Computed values

[GGA-PBEsol] Sc2CSe in P63/mmc (remark: without LO-TO splitting): highest-frequency Γ mode without LO–TO splitting = 569 cm^-1
[GGA-PBEsol] ScTaO4 in No. 12 (remark: without LO-TO splitting): highest-frequency Γ mode without LO–TO splitting = 860 cm^-1
[GGA-PBEsol] PbZrO3 in P21/m, at 8 GPa: atomic volume = 13 A^3/atom; vs experimental value: PbZrO3 (Pbam) at ambient pressure: volume = 14.25 Å³/atom (300 K, diffraction)
[GGA-PBEsol] CaCu2SiSe4 in No. 121, at the lattice parameters of CaCu2SiS4: softest optical mode frequency at q = 0 (negative if unstable) = -67.71 cm^-1, average high-frequency dielectric constant = 8.626, direction-averaged n(0) = 2.937
[HISS+SOC] BeZn3Se4 in No. 160: computed direct band gap = 3.160 eV
[mBJ] MgHgS2 in No. 26: computed band-gap energy = 2.3 eV
[GGA-PBEsol] Sc3Ru2Rh in No. 164: atomic volume = 16 A^3/atom
[PET-MAD-S 1.6 (machine-learned potential)] MgPbZnSnTe4 in No. 10: atomic volume = 29 A^3/atom
[HSE] InGa4PAs4 in No. 160, at p = 1 GPa: lattice parameter a = 4.025 angstrom, length of lattice vector c = 49.52 angstrom, crystal density = 5.193 g/cm^3, average nearest-neighbor distance = 2.439 angstrom, min. In–1NN distance = 2.548 angstrom, longest center-to-vertex distance in the In coordination polyhedron = 2.620 angstrom
[AM05] InAlP2 in No. 115, under biaxial strain of +1% in the (001) plane: atomic volume = 23 A^3/atom
[HISS] TiTa4 in No. 166, under biaxial strain of -3.6% in the (0001) plane: computed band-gap energy = 0.0 eV
[DD-RSH-CAM] SbF3 in No. 40, at p = 0.5 GPa: computed direct band gap = 8.025 eV
[r²SCAN] ScAgSe2 in P-421m: E_form = -1.3 eV/atom
[HLE16] KTaO3 in No. 221, sheared by +3.6% between the [001] and [110] axes: average high-frequency dielectric constant = 5.534, direction-averaged n(0) = 2.352; vs experimental value: unstrained KTaO3 (Pm-3m): electronic permittivity = 4.3 (single crystal, infrared reflectivity); unstrained KTaO3 (cubic perovskite, Pm-3m): refractive index = 2.24 (at 633 nm, 298 K)
[DFT-LDA] Sn3Te2I2 in No. 12: maximum zone-centre phonon frequency ω_max of the modelled cell = 139.1 cm^-1
[LMBJ] Li2AlGaI8 in No. 5 (remark: doubtful): hole conductivity effective mass (directional harmonic mean) = 1.855 m_e